DFT results

| formula | space group | system | functional | remark | result | measured |
|---|---|---|---|---|---|---|
| CuIn2Li | No. 216 | - | PET-MAD-S 1.6 (machine-learned potential) | - | softest optical mode frequency at q = 0 (negative if unstable) 30.38 cm-1 | - |
| Pt2Se6Zr | No. 164 | - | GFN1-xTB (tight binding) | doubtful: it relaxed to a cell whose proportions differ from the given one's by over 8% | cell volume per atom 20 Å3/atom | - |
| Ir2LiNaO4 | No. 10 | +2.4% biaxial strain in the (010) plane | DFT (PBE) | - | distance from iridium to the furthest atom in its first coordination sphere 2.120 Å; strain perpendicular to the (010) plane -1.452 % | - |
| Cu2Se2Tl | No. 139 | -1.2% biaxial strain in the (100) plane | PW91 | - | DOS within ~0.2 eV of EF 0.465 states/eV per atom | - |
| anatase-type ZrO2 | I41/amd | - | HSE06@PBE | - | computed bandgap 5.9 eV | ZrO2 (phase not stated): band gap = 5.8 eV |
| Fe8Co7Ni | P4/mmm | at 9 GPa | DFT (PBE) | doubtful | DOS within ~0.4 eV of EF 0.828 states/eV per atom; spin polarisation near the Fermi level -59.23 % | - |
| Si8CGe7 | C2 | +1.5% biaxial strain in the (001) plane, other dimensions held | r2SCAN meta-GGA | - | me* 0.29 mₑ | - |
| NiAs-type CrTe | No. 194 | - | PET-OMat-S (machine-learned potential) | - | cell volume per atom 23 Å3/atom | volume = 21.31 Å³/atom (diffraction) |
| CaPb | No. 139 | on the lattice of CaIn | DFT (PBEsol) | - | average nearest-neighbor distance 3.299 Å; mean bond length between the Pb site and its 10 nearest neighbours 3.356 Å | - |
| Ge3O9Rb2V | No. 176 | - | PBE+U | - | formation energy per atom -2.2 eV atom⁻¹ | - |
| orthorhombic CrGdO3 | - | - | PBE+U | - | net magnetization 0.0 μ_B/atom | - |
| AlSe4Ta | No. 109 | - | DFT-LDA | - | DOS within ~0.4 eV of EF 0.285 states/eV per atom | - |
| Zr3Cu | Pm-3m | -1% uniaxial strain along [111] | MEAM (force field) | - | elastic strain energy 0.901 meV/atom; uniaxial stress (+ tensile, − compressive) -1.429 GPa | - |
| AlCuRu | No. 216 | - | PET-OMat-S (machine-learned potential) | without LO-TO splitting | maximum zone-center phonon frequency (no LO-TO splitting) 253 cm-1 | - |
| HfZrSe4 | I-4m2 | -3% uniaxial strain along [001] | DFT (PBEsol) | - | softest optical mode frequency at q = 0 (negative if unstable) 15.47 cm-1 | - |
| Hg2Sb2Te5 | No. 156 | P3m1 order with 43% unlike pairs | DFT (PBEsol) | - | DOS within ~0.4 eV of EF 0.458 states/eV per atom; energy measured from that of the P-3m1 ordering with an unlike-pair fraction of 29% 25.85 meV/atom | - |
| AsBrCoZn | No. 160 | - | DFT-LDA | - | DOS within ~0.2 eV of EF 0.357 states/eV per atom; ⟨vF⟩ 3.636 10⁵ m/s | - |
| CoMnPd6 | No. 123 | - | MACE-MPA-0 (machine-learned potential) | - | second-order elastic constant C44 87.87 GPa; Poisson's ratio (Voigt–Reuss–Hill average) 0.318; longitudinal sound velocity vl (polycrystalline) 4.711 km/s; polycrystalline transverse sound velocity 2.432 km/s; θD from the mean sound velocity 328.4 K | - |
| ordered Mo0.75W0.25S2 | No. 44 | - | DFT-LDA | without LO-TO splitting | maximum zone-center phonon frequency (no LO-TO splitting) 473 cm-1 | - |
| MnMo2Si | No. 225 | - | DFT (PBEsol) | not the ground state | net magnetization 0.4 μ_B/atom | - |
| GeIrNi | No. 129 | - | SevenNet-l3i5 (machine-learned potential) | - | modulus of rigidity (Hill average) 35.65 GPa; aggregate Young's modulus Y (VRH) 102.2 GPa; second-order elastic constant C11 300.6 GPa; second-order elastic constant C12 244.5 GPa; second-order elastic constant C13 201.2 GPa; second-order elastic constant C33 403.6 GPa | - |
| Ag2Mg | No. 71 | -0.75% uniaxial strain along [001] | r2SCAN meta-GGA | - | cell volume per atom 18 Å3/atom | - |
| LiBiBr4 | - | sheet | DFT (PBE) | - | me* 0.43 mₑ | - |
| ordered GaTe0.5Se0.5 | No. 156 | - | MACE-MPA-0+D3(BJ) (machine-learned potential) | - | softest optical mode frequency at q = 0 (negative if unstable) 14.80 cm-1 | - |